Simulation summary

## Ti3VO8 (space group Cm), +1% biaxial strain in the (001) plane
r²SCAN results
magnetic moment: 0.1 μB/atom

## cubic Eu3Zn6Ge2 (space group Im-3m, #229)
PBE+U results
magnetic moment: 2.0 μB/atom

## tetragonal iron diantimonide (FeSb2) (space group I4/mcm, #140), +1% uniaxial strain parallel to [001]
r²SCAN results
magnetic moment: 0.0 μB/atom

## tetragonal Co3Pt2Cu3 (space group P4mm, #99), ε_biax = -3% in the (001) plane
AM05 results
magnetic moment: 0.7 μB/atom

## B2 MnZn (space group Pm-3m), -0.8% biaxial strain in the (001) plane
PW91 results
magnetic moment: 0.0 μB/atom

## monoclinic Fe3Ni2 (space group C2/m, #12), [001] axis strained by -2.25%, remaining dimensions unchanged
PBEsol results
magnetic moment: 1.7 μB/atom
measured: unstrained Fe0.6Ni0.4 (alloy, Fm-3m): saturation moment per atom 1.673 μB (5 K, SQUID magnetometry)

## FeCoSi2 (space group P21)
PBEsol results
magnetic moment: 0.2 μB/atom

## cubic SrMn3Ir4O12 (space group Im-3, #204)
r²SCAN results
magnetic moment: 0.6 μB/atom

## HfTi2VO8 (space group P2), -2% uniaxial strain along [010]
PBE results
magnetic moment: 0.1 μB/atom

## rhombohedral CuCo (space group R-3m, #166), same cell size and shape as RhCo
PBEsol results
remark: doubtful
magnetic moment: 0.8 μB/atom

## FeNiB2 (space group I-4m2), -4.5% biaxial strain in the (110) plane, other dimensions held
PBEsol results
magnetic moment: 0.2 μB/atom

## hexagonal CrFeAs (space group P-62m, #189)
PBE results
remark: not the ground state
magnetic moment: 0.7 μB/atom

## orthorhombic CoNiB (space group Ima2, #46)
PW91 results
magnetic moment: 0.2 μB/atom

## monoclinic CoNiCu (space group Cm, #8), -2% uniaxial strain parallel to [010]
PBEsol results
magnetic moment: 0.7 μB/atom

## orthorhombic PVO4 (space group Cmmm, #65), same cell size and shape as PNbO4
r²SCAN results
magnetic moment: 0.3 μB/atom

## MoPtS3Se (space group Pm)
LDA results
magnetic moment: 0.0 μB/atom

## trigonal PbVNSb (space group P3m1, #156)
PBE results
magnetic moment: 0.3 μB/atom

## VTaO4 (space group I-4m2), -3% biaxial strain in the (110) plane
PBEsol results
magnetic moment: 0.3 μB/atom

## monoclinic VPtTe4 (space group C2/m, #12)
LDA results
magnetic moment: 0.2 μB/atom

## tetragonal MnAu2 (space group I4/mmm, #139), P = 5 GPa
LDA results
magnetic moment: 1.3 μB/atom
measured: MnAu2 (tetragonal, I4/mmm) at ambient pressure: saturation moment per atom 1.16 μB (in a saturating field, field-induced ferromagnetic state, extrapolated to infinite field and 0 K, magnetization)

## monoclinic LiCrS2 (space group C2/m, #12), +1.6% biaxial (001) strain at constant perpendicular cell length
r²SCAN results
magnetic moment: 0.0 μB/atom

## MnCrO2 (space group I41/amd)
AM05 results
magnetic moment: 2.1 μB/atom

## tetragonal ordered MnSe0.25Te0.75 (space group P4mm, #99)
rev-vdW-DF2 results
magnetic moment: 0.0 μB/atom

## IrCo4 (space group I4/mmm)
PBEsol results
remark: doubtful
magnetic moment: 1.2 μB/atom